With GGA-PBEsol, we obtain for the (101) surface of InBi in P4/nmm (13.8 Å film) a calculated bandgap energy of 0.00 eV.

Calculations on the (100) surface of Hf4NbC5 in I4/m, no. 87 (10.8 Å thick film) with HSE yield a calculated bandgap energy of 0.00 eV.

Calculations on the (001) surface of trirutile nickel tantalate (9.0 Å thick film) with HSE yield a calculated bandgap energy of 3.97 eV.

With GW (G0W0 from r²SCAN), we obtain for half-Heusler LiMgBi in F-43m, no. 216 a calculated bandgap energy of 1.43 eV. As measured, it has a band gap of 0.4 eV (antifluorite type).

Calculations on the (100) surface of SrAgZn2In in Imm2 (6.5 Å film) with GGA-PBEsol yield a calculated bandgap energy of 0.00 eV.

Calculations on the (11-20) surface of CaZrO3 (calcium zirconate) in R3c, no. 161 (8.4 Å thick film) with HSE yield a calculated bandgap energy of 5.12 eV.

Calculations on a 2D form of Lu2CAt2 in P-3m1, no. 164 (2-layer stack) with rev-vdW-DF2 (remark: doubtful: the gap is so narrow that the bands may be crossed or inverted) yield a calculated bandgap energy of 0.03 eV.

With HSE, we obtain for Cu3Al3SiSe8 in P-4 a calculated bandgap energy of 2.58 eV.

Calculations on the (001) surface of scheelite-type scandium vanadate (7.9 Å thick film) with r²SCAN+D3(BJ)-ATM yield a calculated bandgap energy of 2.76 eV. When bulk ScVO4 (I41/amd) is measured, the optical gap is 3.49 eV (77 K, lowest band of the luminescence excitation spectrum).

Calculations on a 2D form of ZrS3 (zirconium trisulfide) in P21/m, no. 11 (2-layer stack) with rev-vdW-DF2 yield a calculated bandgap energy of 1.06 eV. In experiments on bulk ZrS3 (ZrSe3 type, P21/m), the optical gap is 2.08 eV (single crystal, indirect exciton gap, E perpendicular to b, optical absorption).

Calculations on the (110) surface of MgPdAu6 in Fmmm, no. 69 (11.7 Å thick film) with GGA-PBEsol yield a calculated bandgap energy of 0.00 eV.

Calculations on the (10-10) surface of Zr2RuGa3 in P63/mmc, no. 194 (13.5 Å thick film) with GGA-PBEsol yield a calculated bandgap energy of 0.00 eV.

With rev-vdW-DF2, we obtain for HfTiAsP in P-3m1, no. 164 a calculated bandgap energy of 0.00 eV.

With HSE12s, we obtain for the (100) surface of Au3Ag6In2 in C2/m (8.7 Å film) a calculated bandgap energy of 0.00 eV.

Calculations on the (010) surface of RaMg2S3 in Immm, no. 71 (13.0 Å thick film) with HISS yield a calculated bandgap energy of 3.47 eV.

Calculations on the (100) surface of Fr4OCl2 in I4/mmm, no. 139 (5.8 Å thick film) with HISS yield a calculated bandgap energy of 2.26 eV.